According to mTASK, Sn substituting for Al (5-fold site) in BaZnAl3 in I4mm (1 in 15) has an electronic DOS in a window of about ±0.4 eV centered on the Fermi energy of 0.261 states/eV per atom.

According to r²SCAN, CuRh2O4 in Fd-3m has an electronic DOS in a window of about ±0.4 eV centered on the Fermi energy of 0.683 states/eV per atom, a spin polarisation in the vicinity of the Fermi level of -46.07 % and a largest single-site spin moment (m$_{max}$) of 0.370 μ_B. In the lab, CuRh2O4 (tetragonally distorted spinel, I41/amd) shows an ordered moment of 0.56 μB (powder, for Cu, 4 K, neutron scattering).

At the PBEsol level, Ru substituting for Pt in Pt2Al3 in P-3m1 (1 in 18) shows an electronic DOS in a window of about ±0.4 eV centered on the Fermi energy of 0.221 states/eV per atom.

According to LDA, the neutral Al vacancy (next to 3 Al, 4 Pt and 3 Ru) in Ru$_{3}$Pt$_{4}$NiAl$_{4}$ intermetallic in Cm (simulation box of 36 atoms) has an electronic DOS in a window of about ±0.4 eV centered on the Fermi energy of 0.761 states/eV per atom.

At the PBEsol level, the neutral C interstitial in technetium phosphide (Tc$_{2}$P$_{3}$) in C2/m (simulation box of 30 atoms) shows an electronic DOS in a window of about ±0.4 eV centered on the Fermi energy of 0.319 states/eV per atom.

According to HSE06, a neutral Cu vacancy (next to 3 Cu, 8 Ni and 1 Ta) in TaNi6Cu5 in P2/m (24-atom cell) has an electronic DOS in a window of about ±0.4 eV centered on the Fermi energy of 0.356 states/eV per atom.

At the PBEsol+SOC level, NiAs-type titanium(II) sulfide shows an electronic DOS in a window of about ±0.4 eV centered on the Fermi energy of 0.558 states/eV per atom.

According to LAK, Hf6FeTe2 in P31m has an electronic DOS in a window of about ±0.4 eV centered on the Fermi energy of 0.617 states/eV per atom.

At the PBEsol level, Ca$_{2}$MgCo$_{2}$ intermetallic in C2/m shows an electronic DOS in a window of about ±0.4 eV centered on the Fermi energy of 0.951 states/eV per atom, a spin polarisation in the vicinity of the Fermi level of -40.11 %, a polycrystalline shear modulus in the Voigt-Reuss-Hill approximation of 23.76 GPa, a VRH Young's modulus of 62.52 GPa, a largest single-site spin moment (m$_{max}$) of 0.934 μ_B and a Hill-averaged Poisson ratio of 0.316.

At the HISS level, Sn substituting for Si in ZrCo3Si2 in P6/mmm (1 in 12) shows an electronic DOS in a window of about ±0.4 eV centered on the Fermi energy of 0.266 states/eV per atom.

According to r2SCAN+SOC, TiGa intermetallic in P$\bar{1}$ has an electronic DOS in a window of about ±0.4 eV centered on the Fermi energy of 0.724 states/eV per atom.

According to HSE06, Mg substituting for Ir in Mo3Ir in Pm-3n (1 in 8) has an electronic DOS in a window of about ±0.4 eV centered on the Fermi energy of 0.794 states/eV per atom.